Computed values

AlAu4 in C2/m, No. 12 / PBEsol / cell volume per atom 16.6 Å3/atom; vs experiment: AlAu4 (P213): volume 16.59 Å³/atom (diffraction)
CdRbKFCl3 in Imm2, No. 44 / r2SCAN (remark: doubtful) / harmonic mean of the directional hole effective masses 1.238 m_e
Sr2Fe2OS2H2 in I4/mmm / MACE-MPA-0 (machine-learned potential) / cell volume per atom 16.9 Å3/atom
Al3In2P5 in I-4m2, No. 119 / LDA / cell volume per atom 21.8 Å3/atom